Simulation summary

crystal  space group  system  theory  computed smallest direct gap [eV]  experimental value
Te2MoO9  Cmmm  -  TPSS  1.450  -
ordered In0.75Ga0.25P  P-43m, cubic  -  r²SCAN  1.442  In0.75Ga0.25P (P63mc): band gap 1.6 eV (nanostructure, 10 K, photoluminescence assigned to band-to-band emission)
ordered Ga0.125Al0.875As  P-4m2, tetragonal  -  HSE  2.108  -
Zr3N2O3  Cmc21  +2.25% biaxial strain in the (001) plane  HSE06@PBE  4.238  -
LiBeP  P4/nmm  on the lattice of LiBeAs  PBE+D3(BJ)  1.566  -
clinoenstatite (MgSiO3)  P21/c, monoclinic  shear strain of +2.25% between the [010] and [001] directions  HSE06@PBE  6.490  unstrained MgSiO3 (enstatite, Pbca): band gap 8.8 eV (300 K, normal-incidence specular reflectance)
Pb3CdCs4Br12  Im-3m, cubic  under biaxial strain of +2.4% in the (001) plane, other dimensions fixed  HSE06@PBE  3.073  -
BiSbS3  -  freestanding sheet, uniaxial strain of -1.5% in the sheet plane, transverse to the shortest primitive vector  HSE06@PBE  1.677  -
GeSb2Te4  -  freestanding sheet, +2% uniaxial strain along the shortest lattice vector, other dimensions fixed  HSE06@PBE  1.142  -
PtBrCl  Cc, monoclinic  -  HSE06@PBE  2.611  -
MgZnO2  P3m1  -  HSE06@PBE  3.417  MgZnO2 (alloy, P63mc): band gap 4.5 eV (film)
Ga2S2Se  Imm2, orthorhombic  biaxially strained by +2.4% in the (100) plane  GGA-PBEsol  0.642  -
cubic PbCsF3  Pm-3m, cubic  ε_[111] = +0.5%, uniaxial  HSE06@PBE  3.309  -
AlGa5P6  C222, orthorhombic  biaxially strained by +1.2% in the (001) plane  HSE06@PBE  2.141  -
Zn2MgTe3  Imm2, orthorhombic  biaxially strained by +1% in the (001) plane  r²SCAN  2.042  -
GeSnO4  Cmmm  -  GW (G₀W₀@PBEsol)  2.675  -
ZrHfBa2O6  Fm-3m, cubic  -  GGA-PBE  3.342  -
Cd3HgSTe3  Pmm2  on the lattice of Zn3HgSTe3  B3LYP  1.509  -
BiTeCl  P63mc, hexagonal  -  GW (G₀W₀@LDA)  1.768  band gap 0.7 eV (polar hexagonal layered, optical spectroscopy)
ordered ZnSe0.25Te0.75  P3m1, trigonal  -  GW (G₀W₀@PBE)  1.319  -
ZrGeSi4N8  Pm, monoclinic  ε_[001] = +1%, uniaxial  HSE06@PBE  3.950  -
Zn4S2SeTe  P3m1  +3% uniaxial strain along [0001]  PBE+D3  0.403  -
HfSi5N8  Pm, monoclinic  -  HSE06@PBE  4.453  -
HfZrTi2O8  Cmm2  -0.5% uniaxial strain along [100]  HSE  4.026  -
Sc5YN6  Pmmm, orthorhombic  -  LAK  0.587  -
Al2CS  R3m, rhombohedral  -  PBE0  3.367  -
PtHfS4  P2/m, monoclinic  -  HSE06@PBE  1.701  -
SnGe2N4  Imma, orthorhombic  under biaxial strain of +1.5% in the (001) plane, other dimensions fixed  HSE06@PBE  1.179  -
Y3ScSi6N8O6  Cm  -  SCAN  3.381  -
AlN  Fm-3m, cubic  -  GW (G₀W₀@PBE)  7.175  AlN (F-43m): smallest direct gap 5.93 eV (film, spectroscopic ellipsometry)
SnCdO2  P4mm  -  r2SCAN+rVV10  1.187  -
erniggliite (Tl2As2SnS6)  -  -  HSE06@PBE  1.755  optical gap 1.68 eV (at an unstated temperature, by diffuse reflectance)